Within r²SCAN, CsNaMoCl6 [P312, #149] (-2.4% (0001) biaxial strain) is found to have a volume per atom of 33 Å³ per atom.
ZrTe2 [Fd-3m, #227] was studied in mBEEF, where its volume per atom equals 33 Å³ per atom.
Within SOGGA11, Cu2Co2PtNi [P4/mmm, #123] is found to have a volume per atom of 13 Å³ per atom.
Y2CSe [P63/mmc, #194] was studied in PET-OMAD-S (machine-learned potential), where its volume per atom equals 20 Å³ per atom.
Within GGA-PBEsol, MgAl2Se3S [Cm, #8] is found to have a volume per atom of 24 Å³ per atom.
Ga2Al2BAs5 [R3m, #160] was studied in r²SCAN, where its volume per atom equals 21 Å³ per atom.
CdSiP2 [I-42d] (+3.6% uniaxial strain along [110]) was studied in PET-OMat-S (machine-learned potential), where its volume per atom equals 22 Å³ per atom.
Within PBEsol+D3(BJ), SrAl3Si [I4mm, #107] is found to have a volume per atom of 20 Å³ per atom.
Within HSE, Pb2Si3C4Ge [R3m, #160] (under 6 GPa) is found to have a volume per atom of 15 Å³ per atom.
SrNi2B2N [I4/mmm, #139] was studied in TM, where its volume per atom equals 11 Å³ per atom.
Within BEEF-vdW, Ti2Pd2Zn2InAl [P-4m2, #115] is found to have a volume per atom of 16 Å³ per atom.
AuHSe [Aem2] was studied in rVV10, where its volume per atom equals 21 Å³ per atom.
Ga2Al2As3Sb [C2, #5] (-1% (001) biaxial strain) was studied in PET-OMAD-S+D3(BJ) (machine-learned potential), where its volume per atom equals 23 Å³ per atom.
Within PET-OMat-S+D3(BJ) (machine-learned potential), BeZn3S4 [I-42m, #121] is found to have a volume per atom of 18 Å³ per atom.
Within GGA-PBEsol, Ta2TiMo9 [Immm, #71] is found to have a volume per atom of 16 Å³ per atom.
La2InGe [Amm2, #38] was studied in r2SCAN+SOC, where its volume per atom equals 30 Å³ per atom.
Within SevenNet-l3i5 (machine-learned potential), TaRuIrCu [Pmmm, #47] (remark: doubtful: it relaxed to a cell whose proportions differ from the given one's by over 8%) is found to have a volume per atom of 15 Å³ per atom.
RbO3Cl [P21/m] was studied in vdW-DF-C09 (remark: doubtful: it relaxed to a cell whose proportions differ from the given one's by over 8%), where its volume per atom equals 17 Å³ per atom. In experiments on RbO3Cl (R3m), the volume is 17.51 Å³/atom (diffraction).
Within r²SCAN, KAu [Fm-3m, #225] is found to have a volume per atom of 37 Å³ per atom.
MgTa3C [Pm-3m] was studied in PET-MAD-S 1.6 (machine-learned potential), where its volume per atom equals 16 Å³ per atom.
BaYbB2O6 [R-3] was studied in OFR2, where its volume per atom equals 14 Å³ per atom.
Within HSE, LiN3 [C2/m, #12] is found to have a volume per atom of 11 Å³ per atom.
Hg2Te2Se3S [Cm, #8] (+0.75% (001) biaxial strain) was studied in rVV10, where its volume per atom equals 28 Å³ per atom.
Ba4SrAu2S4O4 [Immm, #71] was studied in MACE-MPA-0 (machine-learned potential), where its volume per atom equals 23 Å³ per atom.
Within r²SCAN, CaAu2Al [P63/mmc, #194] is found to have a volume per atom of 21 Å³ per atom.
Within PET-OMAD-S+D3(BJ) (machine-learned potential), Al3P2As [I-4m2, #119] is found to have a volume per atom of 21 Å³ per atom.
Within GGA-PBEsol, Na2GeClBr3 [Immm] is found to have a volume per atom of 30 Å³ per atom.
Within r2SCAN+rVV10, Zn2Pb2BiAsSb2 [P1, #1] is found to have a volume per atom of 31 Å³ per atom.
BeCu2SnSeS3 [P1] was studied in r²SCAN, where its volume per atom equals 19 Å³ per atom.
Within MACE-MPA-0 (machine-learned potential), Li2BeSnS4 [I-4, #82] is found to have a volume per atom of 20 Å³ per atom.
Hf2NbCN2 [I4mm, #107] was studied in vdW-DF3-opt1, where its volume per atom equals 11 Å³ per atom.
Ta2Ru2IrCo3 [C2/m, #12] was studied in r2SCAN+SOC, where its volume per atom equals 13 Å³ per atom.